Calculated properties

Q: What does vdW-DF-cx give for HgCu₂Sc₃ [P4/mmm, tetragonal]?
A: The DOS within ~0.2 eV of E_F is 0.760 states/eV per atom.

Task: estimate the HSE06 hybrid DFT result for NiAs-type SnIr (biaxially strained by +1.5% in the (112̄0) plane, cell otherwise fixed).
Answer: calculated energy gap 0.0 eV

Q: What does HSE06 hybrid DFT give for Lu₂O₃ [Cmcm, orthorhombic] ((010) in-plane biaxial strain of -3%) (remark: doubtful)?
A: The absorption edge at α = 10 μm⁻¹ is 5.292 eV.

Task: estimate the GGA-PBEsol result for NaSrHfNbO6 [F-43m] (+3% biaxial strain in the (001) plane).
Answer: average electron effective mass 0.51 m0

Q: What does SevenNet-0 (machine-learned potential) give for GdCaSeS [P4mm, tetragonal] (remark: not the ground state)?
A: The volume per atom is 24 Å3/atom.

Task: estimate the PET-OMat-S (machine-learned potential) result for CoTiGe [P6̄2m, hexagonal].
Answer: volume per atom 14 Å3/atom

Task: estimate the evGW@r2SCAN result for VCsCl₆ [R3̄m, rhombohedral].
Answer: calculated minimum vertical band gap 4.340 eV

Q: What does r2SCAN meta-GGA give for Bi₂SnSe₂Te₂ [I4̄m2, tetragonal]?
A: The E_form is -0.2 eV per atom.

Task: estimate the ωB97X result for Zn2Hg2SSe3 [P3m1] (on the lattice of Cd2Hg2SSe3).
Answer: calculated minimum vertical band gap 4.646 eV

Q: What does r2SCAN meta-GGA give for MoW₃Ge₂Si₆ [Pm, monoclinic] (uniaxial [010] strain of +2%)?
A: The volume per atom is 14 Å3/atom.

Task: estimate the r2SCAN+D4 result for C₂N₂Se [Cmce, orthorhombic].
Answer: E_form 0.7 eV per atom

Q: What does PET-MAD-S 1.6+D3(BJ) (machine-learned potential) give for CF4 [Fdd2]?
A: The volume per atom is 12 Å3/atom.
Experimentally, CF4 (C2/c) has a volume of 13.32 Å³/atom (diffraction).